Ra-Al compound Ra2Al in No. 12 / optB86b-vdW / calculated band gap 0.00 eV
wurtzite-stannite Cu2MgSiS4 / DD-r²SCANH with spin-orbit coupling / calculated band gap 3.47 eV; vs measured: optical gap 3.2 eV (at an unstated temperature, by diffuse reflectance)
lead titanium oxide (Pb3TiO5) in No. 25 / r²SCAN+rVV10 / calculated band gap 2.21 eV
alpha-SrGeO3 / r²SCANh / calculated band gap 5.07 eV; vs measured: band gap 5.2 eV (optical transmission)
CaO in Pm-3m / evGW0 / calculated band gap 5.87 eV; vs measured: CaO (Fm-3m): band gap 7.0 eV
Cu2ZnSiSe2S2 in Pc / DFT-HSE06 / calculated band gap 2.52 eV
lithium manganese iodide (LiMn3I8) in No. 166 / r²SCAN+rVV10 / calculated band gap 0.00 eV
zirconium cadmium oxide (Zr3CdO) in No. 63 / DFT-r2SCAN / calculated band gap 0.00 eV